| Crystal | Symmetry | Method | Remark | Computed Eg [eV] | experiment |
|---|---|---|---|---|---|
| Cs2S3 | Cmc21 | DD-r²SCANH with spin-orbit coupling | - | 3.43 | - |
| baddeleyite-type HfO2 | - | DD-r²SCANH with spin-orbit coupling | - | 6.54 | band gap = 5.7 eV (monoclinic) |
| Ag2InAlSe4 | I-4 | DD-r²SCANH with spin-orbit coupling | - | 1.84 | - |
| Ta7Cr | R-3m | DFT (r2SCAN) | - | 0.00 | - |
| NbO(PO4) | P4/nmm | hybrid DFT (HSE06) | - | 4.99 | - |
| Bi5Cu4S10 | C2/m | DFT (r2SCAN) | - | 0.00 | - |
| AgInSnS4 | Imma | hybrid DFT (HSE06) | - | 1.45 | - |
| Ge4Te3Se | R3m | r²SCAN+rVV10 | - | 0.33 | - |
| GdI4 | C2/m | DFT (r2SCAN) | - | 1.91 | - |
| TiVC2 | C2/m | DFT (r2SCAN) | - | 0.00 | - |
| Sr2ScSbO6 | P21/c | r²SCAN+rVV10 | - | 4.60 | - |
| VO(AsO4) | Cc | DD-r²SCANH with spin-orbit coupling | - | 4.50 | - |
| PKU-5 (Al4B6O15) | - | hybrid DFT (HSE06) | - | 7.76 | - |
| Cs3Tl7Bi4 | C2/m | r²SCAN+rVV10 | - | 0.00 | - |
| BiScO3 | R3c | hybrid DFT (HSE06) | - | 4.24 | - |
| Cu2AlBSe4 | I-4 | an optimally tuned hybrid with spin-orbit coupling | - | 2.85 | - |
| Sc2Zr3C4 | C2/m | DFT (r2SCAN) | - | 0.00 | - |
| La(CN2)Cl | P21/m | r²SCANh | - | 4.54 | - |
| Ca2CdAs2 | Cmc21 | hybrid DFT (HSE06) | - | 1.57 | band gap = 1.0 eV (UV/vis absorption) |
| RbErO2 | R-3m | an optimally tuned hybrid | 4f levels left out | 6.14 | - |
| cuspidine-type Gd4Ga2O9 | - | hybrid DFT (HSE06) | - | 5.23 | - |
| Al2CTe | I-42d | hybrid DFT (HSE06) | - | 1.40 | - |
| Cs2Re2S5 | R-3c | hybrid DFT (HSE06) | - | 1.79 | - |
| orthorhombic GeS | Pnma | HSE06+D3 | - | 1.78 | band gap = 1.59 eV (single crystal, room-temperature absorption) |
| CsP3O8 | P-1 | DFT (r2SCAN) | - | 5.57 | - |
| Ge3AsTe6 | P21/m | hybrid DFT (HSE06) | - | 0.00 | - |
| ThMn6Ga2Sn4 | P6/mmm | DFT (r2SCAN) | - | 0.00 | - |
| NaCu2NbS4 | Ama2 | hybrid DFT (HSE06) | - | 2.70 | - |
| Ca2CdN2 | I4/mmm | DD-RSH-CAM with spin-orbit coupling | - | 1.24 | - |
| Zr2Al4C5 | R-3m | DFT (r2SCAN) | - | 0.00 | - |
| Hf(CN2)2 | Pbcn | HSEsol | - | 3.73 | - |
| Zr3WN6 | Cmc21 | hybrid DFT (HSE06) | - | 2.57 | - |